Computed values

Task: estimate the r2SCAN result for delafossite CoPdO2 (space group No. 166) (uniaxial strain ε = +2% along [0001]).
Answer: cell volume per atom 10 A^3/atom

Q: What does PBEsol give for PtPbO4 (space group No. 109)?
A: The cell volume per atom is 12 A^3/atom.

Task: estimate the PBEsol result for Zn3Cd2MgTe6 (space group No. 8) (-0.75% isotropic strain within the (010) plane).
Answer: cell volume per atom 31 A^3/atom

Q: What does r²SCAN+rVV10 give for Zn3Sn2CdO6 (space group No. 99)?
A: The cell volume per atom is 15 A^3/atom.

Task: estimate the PBEsol result for PdV4 (space group No. 69) (8 GPa).
Answer: cell volume per atom 13 A^3/atom

Task: estimate the r2SCAN result for Al5FeNi4 (space group No. 123).
Answer: cell volume per atom 12 A^3/atom

Task: estimate the PET-OMat-S (machine-learned potential) result for Ga2PtLa (space group No. 65) (-1.5% isotropic strain within the (010) plane).
Answer: cell volume per atom 21 A^3/atom

Task: estimate the rMS-RPBEl result for Ga5Cu3Ru (space group No. 119) (20 GPa).
Answer: cell volume per atom 14 A^3/atom

Q: What does MACE-MPA-0 (machine-learned potential) give for Na2AgAsS4 (space group No. 31)?
A: The cell volume per atom is 26 A^3/atom.

Task: estimate the LDA result for germanium(IV) fluoride (GeF4) (space group No. 217) (3 GPa).
Answer: cell volume per atom 12 A^3/atom
When GeF4 (I-43m) at ambient pressure is measured, the volume is 16.50 Å³/atom (diffraction).

Task: estimate the rev-vdW-DF2 result for SnBr3 (space group No. 148).
Answer: cell volume per atom 39 A^3/atom

Q: What does PET-OMat-S (machine-learned potential) give for ZrCaSiGeO7 (space group No. 1) (-0.8% isotropic strain within the (001) plane)?
A: The cell volume per atom is 13 A^3/atom.